Task: estimate the r²SCAN result for santarosaite (copper metaborate).
Answer: calculated E_g 1.44 eV
Experimentally, CuB2O4 (I-42d) has an optical gap of 3.8 eV (onset of charge-transfer absorption; weaker crystal-field absorption at 1.35-2.5 eV).

Q: What does rev-vdW-DF2 give for Ag₂Lu (I4/mmm)?
A: The volume is 20.1 A^3/atom.

Q: What does vdW-DF3-opt2 give for Mo₃Ni₂O₈ (P6₃mc)?
A: The formation energy per atom is -1.70 eV per atom.

Q: What does GGA-PBE give for pyrite-type nickel diselenide (Pa3̄)?
A: The calculated E_g is 0.00 eV.

Q: What does MS2 give for potassium zinc cyanide (Fd3̄m)?
A: The formation energy per atom is -0.12 eV per atom.
In experiments on K2Zn(CN)4 (Fd-3m), the formation enthalpy is -100 kJ/mol (298 K).

Task: estimate the r2SCAN-L result for linnaeite (tricobalt tetrasulfide).
Answer: cell parameter a 9.465 angstrom
In the lab, it shows a = 9.43 Å (linnaeite).

Task: estimate the MS2 result for AsSeI (P2₁/c).
Answer: calculated E_g 1.82 eV

Q: What does PBE0 give for calcium tungsten oxide (I4₁/a) (remark: without LO-TO splitting)?
A: The top zone-centre optical mode is 949 cm⁻¹.
When it is measured, the highest zone-centre phonon is 912 cm⁻¹ (scheelite, quoted from earlier observation).

Task: estimate the SCAN result for dicalcium magnesium disilicate (P4̄2₁m).
Answer: isotropic modulus of rigidity 43.3 GPa, polycrystalline Young's modulus E 113 GPa, isotropic Poisson's ratio 0.307, elastic stiffness constant C11 159 GPa, elastic stiffness constant C12 93.1 GPa and elastic stiffness constant C13 52.6 GPa
In experiments on it, the C11 is 175 GPa (295 K, piezoelectric resonance) and the C13 is 66 GPa (295 K, piezoelectric resonance).

Task: estimate the PBE+D3 result for L21 InMnNi₂.
Answer: net magnetic moment μ 1.05 μ_B/atom
Measurements on it find a saturation moment per atom of 1.1 μB.

Task: estimate the vdW-DF3-opt2 result for platinum.
Answer: volume 15.4 A^3/atom
Measurements on it find a volume of 15.09 Å³/atom (diffraction).

Q: What does B3LYP give for cubic vanadium monoxide (geometry optimized at the r²SCAN+U level)?
A: The calculated direct band gap is 3.68 eV.

Task: estimate the revPBE+D3 result for tongbaite (chrome carbide).
Answer: cell parameter a 5.412 angstrom, cell length b 2.762 angstrom and c-axis lattice parameter 11.333 angstrom
When Cr3C2 (Pnma) is measured, a = 5.553 Å (on the paper's own axes).

Task: estimate the HSEsol result for CsLiSO4 (Pnma).
Answer: formation energy per atom -2.06 eV per atom

Q: What does r²SCAN give for Ti₂CS MAX phase?
A: The incompressibility is 189 GPa.
As measured, it has a bulk modulus of 140 GPa (hexagonal MAX phase, polycrystal, 298 K, sound velocities).

Task: estimate the optB86b-vdW result for tetragonal barium tungstate.
Answer: elastic stiffness constant C33 84.2 GPa, elastic stiffness constant C44 28.3 GPa and elastic stiffness constant C66 36.6 GPa